Computed values

Q: What does DFT (r2SCAN) give for Co₆Mn₃Ge₂P (space group P3̄m1, No. 164)?
A: The total magnetic moment per atom is 1.33 μ_B/atom.

Q: What does DFT (r2SCAN) give for CaMn4Fe3O12 (space group Im-3)?
A: The total magnetic moment per atom is 0.00 μ_B/atom.

Q: What does r²SCAN+rVV10 give for BaNaSb (space group P6̄2m, No. 189)?
A: The bulk modulus is 29 GPa.

Task: estimate the DFT (r2SCAN) result for Co₁₅Cr₂Sm₂ (space group R3̄m, No. 166).
Answer: G 60 GPa and modulus of elasticity 159 GPa

Q: What does DFT (r2SCAN) give for a (210)-oriented surface of GaCr (space group Pnma, No. 62)?
A: The work function is 4.37 eV.

Q: What does r²SCAN+U give for Ti2RuO6 (space group P21/c)?
A: The maximum local moment m_max is 0.98 μB, the magnetic polarization J is 0.00 T and the min(E_non-FM) − EFM is -171 meV per magnetic atom.

Task: estimate the PBEsol+DMFT at 600 K, paramagnetic result for CoBaN (space group Pnma, No. 62) (double counting: following, bands: pbesol, kelvin: 600).
Answer: paramagnetic DMFT band gap 0.0 eV, largest screened local moment along one axis from paramagnetic DMFT 1.52 μB and largest unscreened (instantaneous) local moment along one axis within DMFT 1.88 μB

Q: What does r²SCAN+rVV10 give for PbCa₄Te₅ (space group I4/m, No. 87)?
A: The V/N is 32.6 A^3/atom.

Q: What does r²SCAN+rVV10 give for V₂O₅ (space group C2/m, No. 12)?
A: The V/N is 11.3 A^3/atom.
In experiments on V2O5 (Pmmn), the volume is 12.91 Å³/atom (diffraction).

Task: estimate the DFT (r2SCAN) result for TiIrCu2 (space group Pnma).
Answer: computed electronic band gap 0.00 eV

Task: estimate the DFT (r2SCAN) result for YAlB4 (space group Cmmm).
Answer: total magnetic moment per atom 0.00 μ_B/atom

Q: What does hybrid DFT (HSE06) give for Be₃Zn₃Se₄S₂ (space group I4̄2d, No. 122)?
A: The computed electronic band gap is 3.71 eV.